Computed values

crystal  space group  case  expt.  method  unit-cell parameter a [Å]  cell parameter along the c axis [Å]  D_calc [g/cm^3]  mean nearest-neighbour distance [Å]  minimum first-shell coordination distance d_min of Zr [Å]  distance from Zr to its farthest first-shell neighbor [Å]
ZrO₂  P4₂/nmc  +1% strain applied along the [110] axis  unstrained ZrO2 (P42/nmc): a = 3.599, c = 5.159 Å (powder X-ray diffraction); unstrained ZrO2 (tetragonal, P42/nmc): density = 6.13 g/cm³  DFT (PBEsol)  3.600  5.169  6.108  2.080  2.080  2.080